Simulation summary

rhombohedral LiNbO₃ (R3c, No. 161), (112̄0) slab, atoms: as cut; r2SCAN+rVV10; ionisation potential from a semi-local functional: 9.36 eV; electron affinity χ from a semilocal functional: 5.36 eV; vs lab value: LiNbO3 (R3c): electron affinity = 1.5 eV
Fe-Be compound FeBe₁₂ (I4/mmm, No. 139); r2SCAN; elongation of the equilibrium crystal habit: 1.02; flatness of the equilibrium crystal habit: 1; percentage of total facet area from the dominant form in the equilibrium morphology: 22 %; average surface energy of the equilibrium crystal shape: 2.106 J m-2; 5 nm particle formation energy: 0.125 eV per atom; equilibrium crystal shape (ECS) sphericity Ψ: 0.96
SmFe4Al8 (I4/mmm), (101) surface; r2SCAN; surface energy σ: 1.80 J m-2
Cs₂PdS₈ (cesium palladium sulfide) (I4₁/acd, No. 142); r2SCAN+rVV10; atomic volume: 27.9 A^3/atom
Co₂Ga₂Ge (cobalt gallium germanide) (P3̄m1, No. 164), (011̄2) slab, NM calculation; r2SCAN; surface energy σ: 1.58 J m-2
CoGa₃(NO₂)₄(NO₃)₁₆ (C2, No. 5), (111̄) slab, NM calculation; r2SCAN+rVV10 (remark: may be polar); surface energy σ: 0.27 J m-2
Li-Ni-Cu compound LiNi₂Cu₃ (Pmma, No. 51); r2SCAN+rVV10; E_form: 0.04 eV per atom
Tl₆SeS₂ (P31m, No. 157); HSE06; calculated E_g (direct): 1.59 eV
Sc2WO6 (Pbcn); r2SCAN; G-modulus: 77 GPa; modulus of elasticity: 203 GPa
RbLuSe₂ (rubidium lutetium selenide) (R3̄m, No. 166), (101̄4) slab; r2SCAN; E_vac − E_VBM: 4.67 eV
LSO (Lu₂SiO₅); r2SCAN; atomic volume: 12.8 A^3/atom; vs lab value: volume = 12.86 Å³/atom (293 K, diffraction)
HfNbGe (hafnium niobium germanide) (Pnma, No. 62), (001) slab; r2SCAN; work function Φ: 4.09 eV
Re₃Se₄Br (P2₁/c, No. 14), As dopant on a Se site (As_{Se}); the study of a defect (r2SCAN+rVV10, against HSE06's band edges); defect formation energy E_f (E_F at midgap, most favorable chemical potentials): 0.50 eV
HfNb4Sb4 (I4/m), (110) surface; RPBE; adsorption energy of atomic oxygen at the GGA-RPBE level: -0.733 eV
Na₃Cu₂H₆ (sodium copper hydride) (I4/mmm, No. 139); r2SCAN; G-modulus: 33 GPa; modulus of elasticity: 79 GPa
BiAlO₃ (bismuth aluminum oxide) (Pcca, No. 54); HSE06; calculated band-gap energy: 3.48 eV
Hf₂CoAs (hafnium cobalt arsenide) (P2₁/m, No. 11); r2SCAN; ρ: 11.91 g/cm^3; decomposition energy (negative if stable): 23 meV atom⁻¹; cohesive energy: 5.84 eV per atom; DOS(E_F): 0.51 per eV per atom
LuBi₁₅Zr₈O₄₀ (lutetium bismuth zirconium oxide) (P1, No. 1); r2SCANh; calculated E_gap with SO coupling: 2.83 eV; ρ: 9.15 g/cm^3; decomposition energy (negative if stable): 60 meV atom⁻¹
SnNbO4 (Cm); HSE06; net magnetization: 0.00 Bohr magnetons per atom
ZrIr2Si2 (I4/mmm); r2SCAN; E_form: -1.00 eV per atom
Bi2MoO6 (Aea2); HSE06; net magnetization: 0.00 Bohr magnetons per atom
LiNiVO₄ (lithium nickel vanadium oxide) (P4₁22, No. 91); r2SCAN+U (remark: the magnetic order is undecided); net magnetization: 0.29 Bohr magnetons per atom
CdIn₂GeAs₄ (I4̄2m, No. 121), (102) slab; r2SCAN (remark: on (102), O next to In, H to As); DFT-r2SCAN reaction barrier for H₂O dissociation from the adsorbed molecular precursor: 0.72 eV; final-state energy for H₂O dissociation onto adjacent sites (r2SCAN): -0.28 eV; r2SCAN transition-state energy for H₂O dissociation: -0.079 eV
wurtzite GaN (P6₃mc, No. 186), N self-interstitial (Nᵢ); r2SCAN, against HSE06's band edges; donor level below the CBM: 1.20 eV; acceptor CTL w.r.t. VBM: 2.61 eV; distance of the deepest charge transition level from the closer band edge: 1.20 eV